compound	symmetry	system	method	remark	computed least direct gap [eV]	experiment
antifluorite Mg2Ge	Fm-3m	on the r2SCAN structure	an optimally tuned hybrid with spin-orbit coupling	-	1.61	smallest direct gap 1.64 eV
Ba3Sr2Ti5O15	C2/m	on the r2SCAN structure	HISS	-	4.09	Ba0.6Sr0.4TiO3 (alloy, Pm-3m): smallest direct gap 3.55 eV (film, optical transmission)
BaCu2GeS4	P3121	on the r2SCAN structure	PBEsol-1/2	-	1.94	band gap 2.47 eV (powder)
ZrSiO$_{4}$	#141	on the r2SCAN structure	G₀W₀@r²SCAN, plus r²SCAN's shift by spin-orbit coupling	-	7.59	-
TiCl4	P21/c	-	SCAN	-	3.75	-
tantalum nickel sulfide Ta$_{2}$NiS$_{5}$	#63	-	HSE06, corrected for spin-orbit coupling	-	0.56	band gap 0.3 eV (single crystal, 15 K, electronic Raman scattering)
calcium aluminum oxide Ca$_{12}$Al$_{14}$O$_{33}$	#82	on the r2SCAN structure	G₀W₀@r²SCAN	-	4.01	Ca12Al14O33 (I-43d): band gap 6.5 eV (undoped insulator, to cage conduction band)
lead bismuth selenide Pb$_{7}$Bi$_{4}$Se$_{13}$	#12	-	vdW-DF2	-	0.71	band gap 0.29 eV (monoclinic)
europium oxide EuO	#225	-	HSE06	-	0.35	optical gap 1.12 eV (rock salt, 4f-5d absorption edge)
orthorhombic LaGaO$_{3}$	-	on the r2SCAN structure	HISS	-	6.49	band gap 4.4 eV
barium erbium zinc oxide BaEr$_{2}$ZnO$_{5}$	#62	-	r²SCAN+D3	4f levels left out	3.66	-
BiTeCl	#186	on the r2SCAN+rVV10 structure	GLLB-SC	-	2.25	band gap 0.77 eV (an absorption edge that doping may raise slightly, at 5 K, by infrared transmission, on thin flakes)
lithium copper titanium sulfide LiCu$_{3}$TiS$_{4}$	#215	on the r2SCAN structure	LC-ωPBE	-	7.82	-
KAg11V4O16	Pbca	-	B3LYP	-	2.84	-
PbB4O7	Pmn21	-	HSE06	-	6.29	-
Ruddlesden-Popper Ba$_{3}$Zr$_{2}$S$_{7}$	#136	on the r2SCAN+rVV10 structure	DD-r²SCANH with spin-orbit coupling	-	1.95	band gap 1.28 eV (single crystal, 295 K, photoluminescence peak)
Gd(NO$_{3}$)(OH)$_{2}$	#4	-	r²SCAN+D3	-	4.14	-
barium lanthanum indium selenide BaLa$_{2}$In$_{2}$Se$_{7}$	#55	-	r²SCANh	-	1.74	-
TlAsS2	P21/c	-	r²SCAN0	-	3.35	band gap 2.25 eV (lorandite, single crystal, polarized optical spectroscopy)
Bi2WO6	Pca21	-	HSE06+D3	-	3.33	-
LaVO4	P21/c	-	SCAN	-	4.05	-
KV$_{2}$O$_{4}$(IO$_{3}$)$_{3}$	#46	-	r²SCAN0	-	3.85	-
manganese tantalum oxide Mn$_{3}$Ta$_{2}$O$_{8}$	#88	-	revTPSS	-	1.75	-
monazite-type SrSeO$_{4}$	-	on the r2SCAN structure	G₀W₀@r²SCAN, plus r²SCAN's shift by spin-orbit coupling	-	7.42	-